First-principles data

DFT-PBEsol predicts that PbSn2Se2Te (P3m1) (remark: without LO-TO splitting) has an ω_max(Γ) of 149 cm-1.
DFT-PBEsol gives Ta2NbCo9 (R-3m) a formation enthalpy of -0.26 eV/atom.
HSE12s gives Hf2ZrCo3 (P4/mmm) a theoretical bandgap energy of 0.00 eV.
DFT-PBEsol gives the point defect Cu_Y (q = 0) in tetragonal Cu4YP2 (P42/mnm) (28-site supercell) a density of states N(E) averaged over approximately E_F ± 0.4 eV of 0.255 states/eV per atom.
SCAN+rVV10 gives the point defect Nb_W in orthorhombic MoWS2Se2 (Pmn21) (1 out of 4) (remark: doubtful: it includes the strain energy of another functional's geometry) an energy of substitution of -1.05 eV.
DFT-PBEsol gives trigonal Ga2AlAg3S6 (P31m) a volume per atom of 18.3 Å^3/atom.
DFT (r2SCAN) gives a (3 1 1) slab of Ag (elemental silver) (t_film = 4.9 Å) a mean nearest-neighbor separation of 2.790 Å, a film thickness t from the outermost nuclear positions of 3.383 Å and a shortest interatomic contact of 2.790 Å.
MS-PBEl gives the point defect Pt_Sn in 4H-tin(IV) sulfide (1 out of 8) (remark: doubtful: it includes the strain energy of another functional's geometry) an energy of substitution of -0.02 eV.
PBEsol+DMFT predicts that hexagonal VNbTa4N6 (P-6) has a long-time d-shell moment in the paramagnet (maximum over sites) of 0.134 Bohr magnetons and a largest instantaneous d-shell magnetic moment of 1.691 Bohr magnetons.
DFT (LDA) predicts that tetragonal AlInS2 (I4/mcm) has a density of states N(E) averaged over approximately E_F ± 0.4 eV of 0.107 states/eV per atom.
hybrid DFT (HSE06) predicts that the point defect Se_V in monoclinic CaV2O6 (calcium metavanadate) (C2/m) (1 out of 6) has a theoretical widest DOS gap near the Fermi level E_F of 1.946 eV, a theoretical occupied-unoccupied gap of 1.417 eV, a net μ_spin per cell of 1 Bohr magnetons and a largest local magnetic moment (spin contribution) of 0.175 Bohr magnetons.
PET-OMat-S (machine-learned potential) predicts that tetragonal Ga2Te5 (digallium pentatelluride) (I4/m) has a compression modulus of 15 GPa.
DFT (r2SCAN) predicts that monoclinic Ga2In3P2Sb3 (C2) has a cell parameter a of 13.65 Å, a b-axis lattice constant of 6.133 Å and a c-axis lattice parameter of 9.607 Å.
M11 predicts that the point defect Cu_i (q = 0) in triclinic Sn2Si5CGe6 (P1) (28-site supercell) has a theoretical widest DOS gap near the Fermi level E_F of 0.426 eV and a theoretical occupied-unoccupied gap of 0.000 eV.
hybrid DFT (HSE06) gives the (100) surface of IrF4 (Fdd2) (9.4 Å film) an electron affinity of 6.86 eV.
DFT (r2SCAN) predicts that orthorhombic BiIn3S2SeTe3 (Imm2) has a formation enthalpy of -0.25 eV/atom.
hybrid DFT (HSE06) predicts that the point defect V_Zn (q = 0) (site 1 of 5) in monoclinic Zn5MgSSe5 (Cm) (36-site supercell) has a theoretical widest DOS gap near the Fermi level E_F of 2.157 eV, a theoretical occupied-unoccupied gap of 0.000 eV and a largest local magnetic moment (spin contribution) of 0.280 Bohr magnetons.
HSEsol predicts that tetragonal Ag4Ti (I4/m) (remark: doubtful: the average over energy may be far from the value at the Fermi level itself, and can even change the other way) has a density of states N(E) averaged over approximately E_F ± 0.2 eV of 0.455 states/eV per atom.
DFT-PBEsol predicts that a (1 0 0) slab of tetragonal InZnAu2Ba (I-4m2) (t_film = 9.0 Å) has a surface formation energy of 0.78 J m⁻².
DFT-PBEsol predicts that a (0 1 0) slab of orthorhombic CdBeSe2 (Pmc21) (t_film = 7.0 Å) has an E_vac − E_VBM of 5.54 eV.
N12-SX gives the (11-20) surface of FrPbCO3F (P-6m2) (5.4 Å film) a theoretical bandgap energy of 4.99 eV.
DFT (r2SCAN) gives the point defect Sr_Ca in hexagonal Ca2NI (P63/mmc) (1 out of 16) an energy of substitution of 0.27 eV.
r2SCAN+rVV10 gives Zr4SnPN2 (P-6m2) a volume per atom of 16.2 Å^3/atom.
HSE12 gives a (1 1 0) slab of orthorhombic HgAg2GeS2Te2 (Fmm2) (t_film = 15.0 Å) (remark: doubtful: this k-mesh is coarse for a metal) an electron affinity of 4.09 eV.
In experiments on undoped YNbO4 (monoclinic fergusonite, C2/c), the band gap is 4.55 eV (powder, UV-vis diffuse reflectance). DFT-PBEsol predicts that the point defect S_O (3-fold site) in fergusonite yttrium orthoniobate (1 out of 16) has a theoretical widest DOS gap near the Fermi level E_F of 2.506 eV and a theoretical occupied-unoccupied gap of 2.506 eV.
optB86b-vdW gives the (100) surface of Pt2CuGa (I4/mmm) (9.9 Å film) a work function φ of 5.13 eV.
TM gives a (1 1 0) slab of cubic FeCrSi (F-43m) (t_film = 5.6 Å) (remark: doubtful) a work function φ of 4.72 eV.
DFT (r2SCAN) gives monoclinic ScYCO (C2/m) a cell parameter a of 6.145 Å, a b-axis lattice constant of 3.548 Å, a c-axis lattice parameter of 11.56 Å, a volumetric mass density of 4.334 g/cm3, a mean nearest-neighbor separation of 2.216 Å and a mean interatomic distance between scandium and its 4 nearest neighbouring atoms of 2.213 Å.
SevenNet-l3i5 (machine-learned potential) gives orthorhombic Au3CuEu2Ge4 (C222) a volume per atom of 20.6 Å^3/atom.
DFT-PBEsol gives the point defect V_Rh (q = 0) in tetragonal InRh2Si (P4/mmm) (32-site supercell) a density of states N(E) averaged over approximately E_F ± 0.4 eV of 0.362 states/eV per atom.
DFT (r2SCAN) predicts that orthorhombic AuCaSr2 (Pnma) has a density of states N(E) averaged over approximately E_F ± 0.4 eV of 0.876 states/eV per atom.
HSE12s predicts that a (11-20) slab of trigonal NbHfVC3 (P3m1) (t_film = 7.8 Å) (remark: doubtful: it includes the strain energy of another functional's geometry) has a surface formation energy of 3.37 J m⁻².